Calculated properties

crystal; symmetry; case; theory; remark; result; lab value
monoclinic Be1 Mg3 Se1 Te3; Cm; -; PET-OMat-S (machine-learned potential); -; volume 29 Å^3/atom; -
trigonal Mo1 Ru3 Ta1 Ti1; P3m1; -; SOGGA; -; formation energy -0.2 eV per atom; -
Sc3FeO; Pm-3m; -0.5% biaxial strain in the (111) plane; PET-OMat-S (machine-learned potential); -; "elastic strain energy 0.571 meV per atom; average in-plane stress (tensile positive) -1.077 GPa"; -
orthorhombic O2 Sn1; Pmn2₁; -; PBEsol; -; volume 11 Å^3/atom; O2 Sn1 (P42/mnm): volume 11.91 Å³/atom (diffraction)
tetragonal Lu1 Mo5; P4/mmm; +0.5% uniaxial strain along [100]; HSE12+SOC; -; "DOS near EF (about ±0.2 eV) 0.572 states/eV per atom; elastic strain energy 0.416 meV per atom; longitudinal stress in uniaxial tension (+) or compression (−) 1.553 GPa"; -
orthorhombic Ag1 O2 Rb1; Pmmm; -; HSE06; -; minimum optical phonon frequency ω_min at the Γ point (imaginary modes negative) 61.83 1/cm; -
rhombohedral Ge1 Sc2 Te1; R3̄m; -; rev-vdW-DF2; -; "DOS near EF (about ±0.2 eV) 0.189 states/eV per atom; average electron speed at the Fermi level 5.656 10⁵ m/s"; -
Ti2CGe MAX phase; P63/mmc; -; MACE-MPA-0 (machine-learned potential); -; volume 13 Å^3/atom; -
Ca3MgPAsI2; Pm; -; PBEsol; -; volume 28 Å^3/atom; -
orthorhombic Ga3 In2 P3 Se3; Pmm2; -; r2SCAN; -; volume 24 Å^3/atom; -
Ti2W; I4/mmm; +3% biaxial strain in the (001) plane; HSE06; -; theoretical band-gap energy 0.0 eV; -
orthorhombic Ga1 Hf1 Mg1 Zn1; Pmmm; on the lattice of MgTiZnGa; PBEsol; without LO-TO splitting; highest optical phonon frequency at Γ 334 1/cm; -
tetragonal Al1 Rh2 Ta1; P4/mmm; on the lattice of WRh2Al; PBEsol; -; "DOS near EF (about ±0.2 eV) 0.462 states/eV per atom; average electron speed at the Fermi level 6.420 10⁵ m/s"; -
tetragonal Al1 Mn1 Sn1; I4mm; -; PBEsol; -; minimum optical phonon frequency ω_min at the Γ point (imaginary modes negative) 176.4 1/cm; -
Y2AlSi2; Immm; +1% biaxial strain in the (001) plane, other dimensions held; HSE06; without LO-TO splitting; highest optical phonon frequency at Γ 362 1/cm; -
orthorhombic Br2 Cl2 Li2 Zn1; Cmmm; -; PBEsol; -; static dielectric constant κ 12; -
Ga3NP2; Pmm2; -; HSE06; -; theoretical lowest direct bandgap 0.261 eV; -
rhombohedral ordered Sn₂.₅Si₀.₅C; R3m; -; SG4; -; volume 22 Å^3/atom; -
tetragonal Li1 Sc1 Se4 Zn2; I4̄2m; at 1.5 GPa; PBEsol; -; static dielectric constant κ 9; -
trigonal Cd1 O2 Sr1; P3₁21; -; r2SCAN; -; electron band mass 0.38 m₀; -
monoclinic ordered In₀.₅Ga₀.₅Se; Cm; -; HSE06; -; volume 28 Å^3/atom; -
tetragonal Au2 Ti1; I4/mmm; +2.4% biaxial strain in the (100) plane, other dimensions held; r2SCAN; without LO-TO splitting; highest optical phonon frequency at Γ 191 1/cm; -
tetragonal Cu1 Mg2 Sn1; P4/mmm; -; PBEsol; -; "isotropically averaged Drude plasma energy 8.770 eV; Drude ħω_p (ab-plane component) 9.016 eV; c-axis Drude plasma frequency 8.255 eV; directionally averaged resistivity–mean free path product 8.420 10⁻¹⁶ Ω m²; ρλ perpendicular to the c-axis 8.106 10⁻¹⁶ Ω m²; ρλ product along [001] 9.126 10⁻¹⁶ Ω m²"; -
MgSe; R3m; -; PET-OMAD-S (machine-learned potential); without LO-TO splitting; highest optical phonon frequency at Γ 297 1/cm; -